{"formula": "Mg3InGe8", "sg": "R-3m, #166", "xc": "vdW-DF2", "V/N [A^3/atom]": 24.9}
{"formula": "CdS", "sg": "R3m, #160", "xc": "Stillinger-Weber (force field)", "V/N [A^3/atom]": 24.8, "measured": "CdS (F-43m): volume = 24.81 Å³/atom (diffraction)"}
{"formula": "Al6PAs5", "sg": "P-4m2, #115", "xc": "r2SCAN meta-GGA", "V/N [A^3/atom]": 22.5}
{"formula": "NaAuI2", "sg": "P63/mmc", "xc": "DFT (PBEsol)", "V/N [A^3/atom]": 42.0}
{"formula": "Ti2ZnNi3Al2", "sg": "P-4m2", "xc": "r2SCAN meta-GGA", "V/N [A^3/atom]": 13.0}
{"formula": "33R-SiC", "sg": "R3m, #160", "case": "(11-20) biaxial strain, ε = -1%", "xc": "DFT (PBEsol)", "V/N [A^3/atom]": 10.2, "measured": "unstrained SiC (P3m1): volume = 10.33 Å³/atom (diffraction)"}
{"formula": "YHfZr2N", "sg": "P4/mmm, #123", "xc": "r2SCAN meta-GGA", "V/N [A^3/atom]": 19.8}
{"formula": "KLiI2", "sg": "Cmcm", "xc": "DFT-LDA", "V/N [A^3/atom]": 34.3}